First-principles data

| crystal | symmetry | case | lab value | theory | remark | mean atomic volume [Å3/atom] |
|---|---|---|---|---|---|---|
| Cd3SSeTe | P3m1 | - | - | PW91 | - | 30.6 |
| MgB2CrO6 | R-3 | - | - | PBE+U | - | 9.1 |
| In2GaAlN4 | R3m | - | - | DFT-PBEsol | - | 13.2 |
| HfTiGe2O8 | I-42m | - | - | DFT-PBEsol | - | 10.1 |
| TaNbC2 | P-6 | - | - | DFT-PBEsol | - | 11.9 |
| WNb2 | P-3m1 | -0.5% isotropic strain within the (0001) plane | - | PET-OMAD-S (machine-learned potential) | - | 16.8 |
| CdZnO2 | R3m | - | - | DFT (LDA) | - | 13.4 |
| Cu3Au-type Ni3Pt | - | - | - | DFT (LDA) | - | 11.3 |
| Ni2AgCu3 | Pm | -1.2% isotropic strain within the (001) plane | - | PET-OMat-S (machine-learned potential) | - | 12.2 |
| KLi2BN2 | I4/mmm | - | - | PET-OMat-S (machine-learned potential) | - | 12.0 |
| BaAl2TiO6 | P4/mmm | - | - | rigid-ion Morse (force field) | - | 10.7 |
| Pd2As | Cmc21 | +0.75% biaxial strain in the (001) plane | unstrained Pd2As (Cmc21): volume = 14.98 Å³/atom (diffraction) | SevenNet-0 (machine-learned potential) | - | 16.1 |
| Pb2BiTaO6 | Amm2 | - | - | DFT-PBEsol | - | 16.6 |
| YZrCo4 | F-43m | pressure: 15 GPa | - | DFT-PBEsol | - | 12.7 |
| NbTaS2Se2 | P3m1 | -1.5% isotropic strain within the (0001) plane | - | PBE+D3(BJ) | - | 19.5 |
| wurtzite GaP | - | - | GaP (F-43m): volume = 20.24 Å³/atom (diffraction) | MS2 | - | 20.7 |
| hcp Nb | - | - | Nb (Im-3m): volume = 18.56 Å³/atom (diffraction) | SevenNet-l3i5 (machine-learned potential) | - | 19.0 |
| PdNi3Ge2Si2 | Pm | +1% [001] uniaxial strain | - | MACE-MPA-0 (machine-learned potential) | - | 13.6 |
| Ag2CO3 | C2/m | pressure: 5 GPa | Ag2CO3 (P21/m) at ambient pressure: volume = 12.57 Å³/atom (diffraction) | DFT-PBE | - | 12.3 |
| pyrochlore Y2Hf2O7 | - | pressure: 16 GPa | - | SevenNet-0 (machine-learned potential) | - | 12.2 |
| AsI3 | R-3 | pressure: 4 GPa | AsI3 (R-3) at ambient pressure: volume = 40.19 Å³/atom (diffraction) | rev-vdW-DF2 | - | 31.6 |
| TcO3 | Pm-3m | - | - | DFT-PBE | doubtful | 13.3 |
| LiAuCuTl | F-43m | - | - | PET-OMat-S (machine-learned potential) | - | 16.8 |
| MgZn3S4 | P3m1 | -3.6% [0001] uniaxial strain | - | PET-MAD-S 1.6 (machine-learned potential) | - | 20.0 |
| half-Heusler LiZnN | - | +0.8% isotropic strain within the (110) plane | unstrained LiZnN (F-43m): volume = 9.67 Å³/atom (diffraction) | DFT-PBEsol | - | 9.7 |
| Ba2TiPbO6 | Fm-3m | -3.6% isotropic strain within the (001) plane | - | optB88-vdW | - | 14.0 |
| polar orthorhombic HfO2 | Pca21 | +1% [100] uniaxial strain | unstrained HfO2 (P21/c): volume = 11.53 Å³/atom (diffraction) | CHGNet 0.3.0+D3(BJ) (machine-learned potential) | - | 11.2 |
| WCu | R-3m | -2.25% isotropic strain within the (0001) plane | - | EAM (force field) | - | 14.7 |
| Ge | Ia-3 | +1.5% biaxial strain in the (110) plane | unstrained Ge (Fd-3m): volume = 22.63 Å³/atom (298 K, diffraction) | DFT-r2SCAN | - | 21.6 |
| Ge2ZrSiO6 | P4/mmm | - | - | SevenNet-l3i5 (machine-learned potential) | - | 12.1 |
| monoclinic CoSb2 | P21/c | - | - | MACE-MPA-0 (machine-learned potential) | - | 20.5 |
| Zn2SeS | P63mc | - | - | DFT-PBEsol | - | 20.8 |